According to SevenNet-l3i5 (machine-learned potential), monoclinic NbTi$_3$O$_8$ (P2/m) has a V/N of 11.1 Å^3/atom.
According to LDA, monoclinic PtSnTe$_4$ (P2/m) (-1% biaxial strain parallel to (010)) has a V/N of 26.6 Å^3/atom.
At the GGA-PBEsol level, cubic Fe$_4$ScY (F$\bar{4}$3m) shows a V/N of 14.2 Å^3/atom.
At the PET-OMat-S (machine-learned potential) level, diopside (CaMgSi2O6) (C2/c) shows a V/N of 11.4 Å^3/atom. Experimentally, it has a volume of 10.98 Å³/atom (diffraction).